{"compound": "Al2BP3", "space_group": "Imm2", "system": "+2.25% biaxial strain in the (001) plane", "method": "HSE06", "theoretical E_gap [eV]": 1.56}
{"compound": "TiMoCN", "space_group": "Pmm2", "method": "HSE06", "theoretical E_gap [eV]": 0.00}
{"compound": "Sn5Ge3Si2", "space_group": "Cm", "method": "HISS", "theoretical E_gap [eV]": 0.75}
{"compound": "LiGaO2", "space_group": "I-42d", "observed": "LiGaO2 (Pna21): band gap = 5.6 eV (powder, optical band gap)", "method": "WC", "theoretical E_gap [eV]": 3.12}
{"compound": "Mg3Te2S", "space_group": "Cc", "system": "+1.5% biaxial strain in the (001) plane", "method": "HSE06", "theoretical E_gap [eV]": 2.99}
{"compound": "Ge6STe5", "space_group": "P-3m1", "method": "HISS+SOC", "theoretical E_gap [eV]": 0.35}
{"compound": "Nd3PbN", "space_group": "Pm-3m", "method": "HISS", "theoretical E_gap [eV]": 0.00}
{"compound": "AuInTeSe", "space_group": "P1", "method": "HSE06", "theoretical E_gap [eV]": 1.47}
{"compound": "Ti2Pd3Ag", "space_group": "P4mm", "method": "LAK", "theoretical E_gap [eV]": 0.00}
{"compound": "Sr2ZrSnO6", "space_group": "Pm", "method": "PBEsol", "theoretical E_gap [eV]": 2.80}
{"compound": "Ba2Mg2As2O", "space_group": "I4/mmm", "method": "LDA", "theoretical E_gap [eV]": 0.27}
{"compound": "ordered Ga0.6Al0.4P0.8Sb0.2", "space_group": "R3m", "method": "HSE06", "theoretical E_gap [eV]": 0.65}
{"compound": "zirconium germanate", "space_group": "Cmmm", "system": "+1.6% (010) biaxial strain, out-of-plane dimension fixed", "method": "HSE06", "theoretical E_gap [eV]": 2.90}
{"compound": "ordered Na0.5Li0.5BeAs", "space_group": "P-3m1", "method": "HSE12s", "theoretical E_gap [eV]": 2.05}
{"compound": "K2NaH2F", "space_group": "Cm", "system": "under biaxial strain of +1.2% in the (001) plane", "method": "HSE06", "theoretical E_gap [eV]": 4.32}
{"compound": "scandium(III) selenide", "space_group": "R-3c", "observed": "Sc2Se3 (Fddd): band gap = 2.13 eV", "method": "GW (G₀W₀@r²SCAN)", "theoretical E_gap [eV]": 2.41}
{"compound": "Hf3TaS6Te2", "space_group": "C2/m", "method": "HSE06+D3(BJ)", "theoretical E_gap [eV]": 0.00}
{"compound": "Ni2PtSe6", "space_group": "R-3", "method": "LDA (VWN)+SOC", "theoretical E_gap [eV]": 0.00}
{"compound": "TaNb2Os3Rh6", "space_group": "C2/m", "method": "optPBE-vdW", "theoretical E_gap [eV]": 0.00}
{"compound": "zirconium triselenide", "space_group": "P21/m", "system": "under biaxial strain of +1.5% in the (001) plane", "observed": "unstrained ZrSe3 (ZrSe3 type, P21/m): optical gap = 1.25 eV", "method": "HSE06+D3(BJ)", "theoretical E_gap [eV]": 0.93}
{"compound": "ordered Ga0.25Al0.75N", "space_group": "R-3m", "system": "under biaxial strain of -1% in the (0001) plane", "observed": "Ga0.25Al0.75N (alloy, wurtzite, P63mc): band gap = 5.25 eV (film, 300 K, deep-UV photoluminescence)", "method": "TM", "theoretical E_gap [eV]": 3.38}
{"compound": "Sn3Pb5O12", "space_group": "P1", "system": "under biaxial strain of -0.5% in the (001) plane", "method": "HSE06", "theoretical E_gap [eV]": 1.71}
{"compound": "ordered KMgP0.5Sb0.5", "space_group": "P4mm", "method": "HSE06", "theoretical E_gap [eV]": 1.82}
{"compound": "B8 magnesium telluride", "system": "under biaxial strain of +1% in the (0001) plane", "observed": "unstrained MgTe (zincblende, F-43m): band gap = 3.4 eV (direct, low temperature)", "method": "TASK", "theoretical E_gap [eV]": 2.72}
{"compound": "IrPtCu2Al4", "space_group": "Cmm2", "method": "PBEsol", "theoretical E_gap [eV]": 0.00}
{"compound": "weberite-type La3TaO7", "system": "ε_[010] = -2%, uniaxial", "observed": "unstrained La3TaO7 (orthorhombic weberite, Cmcm): band gap = 4.6 eV", "method": "HSE06", "theoretical E_gap [eV]": 4.94}
{"compound": "NaMgBi", "space_group": "F-43m", "method": "LDA (VWN)", "theoretical E_gap [eV]": 0.00}
{"compound": "ordered Ga0.25In0.75P0.25As0.75", "space_group": "Cm", "method": "PBEsol", "theoretical E_gap [eV]": 0.00}
{"compound": "aluminum niobate", "space_group": "Pnc2", "method": "LDA", "theoretical E_gap [eV]": 2.97}
{"compound": "SrZnGa", "space_group": "Imm2", "method": "r²SCAN+D3(BJ)+SOC", "theoretical E_gap [eV]": 0.00}
{"compound": "InSbSeTe2", "space_group": "C2/m", "method": "r²SCAN+rVV10", "remark": "doubtful: the gap is so narrow that the bands may be crossed or inverted", "theoretical E_gap [eV]": 0.08}
{"compound": "CaZn2GaAl", "space_group": "I-4m2", "method": "PBEsol+D3(BJ)", "theoretical E_gap [eV]": 0.00}